When AlB2-type CrB2 (+3% equibiaxial strain in (0001)) is calculated with DFT (LDA), the calculated energy gap is 0.00 eV. In experiments on unstrained CrB2 (P6/mmm), the band gap is 0 eV (a metal, no gap).
When C2H3AgClN [P21/m] is calculated with r2SCAN+D3(BJ), the calculated energy gap is 3.42 eV.
We ran hybrid DFT (HSE06) on PbTi3O7 [P21/m] (-1% strain applied along the [100] axis) and found that its calculated energy gap is 3.27 eV.
We ran DFT (PBEsol) on InGaS3 [P61] (pressurized to 3 GPa) and found that its calculated energy gap is 2.14 eV. Measurements on InGaS3 (P61) at ambient pressure find a band gap of 2.73 eV (imaging spectroscopic ellipsometry).
When MoO3 [Cmcm] is calculated with optB86b-vdW+U, the calculated energy gap is 0.43 eV. Experimentally, MoO3 (α, orthorhombic) has a band gap of 3.0 eV (bulk, approximate value).
We ran r2SCAN+D3(BJ) on HfTi2Te6 [P-31c] and found that its calculated energy gap is 0.00 eV.
We ran HSEsol on ZnLuAlSe4 [I-4] (pressurized to 4 GPa) and found that its calculated energy gap is 2.50 eV.
We ran DFT (LDA) on C20H17N3O3 [P1] (at 1 GPa) and found that its calculated energy gap is 2.81 eV.
When Ca5Au4Ga [P4/mmm] (keeping the Ca5Au4Mg lattice) is calculated with DFT (LDA), the calculated energy gap is 0.00 eV.
We ran OFR2 on Pd10InHgSe2 [I4/mmm] (+2% biaxial strain in the (001) plane, other dimensions held) and found that its calculated energy gap is 0.00 eV.
We ran PBEsol+DMFT on Ni6CoAl [P4/mmm] and found that its calculated energy gap is 0.00 eV.
We ran DFT (LDA) on Sr2CdSb2 [Cmc21] (keeping the Ba2CdSb2 lattice) and found that its calculated energy gap is 0.33 eV.
When Ti4N3 [I4/mmm] is calculated with v2-sregTM, the calculated energy gap is 0.00 eV.
When Ni3Ir2PtCu9 [Cm] is calculated with DFT (PBEsol), the calculated energy gap is 0.00 eV.
When CuPS3 [P42/mnm] is calculated with hybrid DFT (HSE06), the calculated energy gap is 2.39 eV. Experimentally, it has a band gap of 2.2 eV (298 K, UV-vis diffuse reflectance).
We ran HSE06+D3(BJ) on Mo2Re2S5TeSe2 [Pm] (+1% strain applied along the [100] axis) and found that its calculated energy gap is 0.00 eV.